Compound & Symmetry & System & experimental value & Theory & Calculated band gap [eV] \\
\hline
Ag1 Ga1 S1 Se1 & Cc, #9 & - & Ag1 Ga1 S1 Se1 (alloy, I-42d): band gap 2.33 eV (nanostructure, UV-vis absorption edge extrapolation) & DFT (PBEsol) & 0.58 \\
HfSiCSn & R3m & at 3 GPa & - & WC & 0.00 \\
SnGe2SeTe2 & Imm2 & +3.6% biaxial strain in the (001) plane, other dimensions held & - & mBJ & 0.42 \\
Sb1 Se4 V1 & P$\bar{6}$m2, #187 & - & - & PBE+D2 & 0.00 \\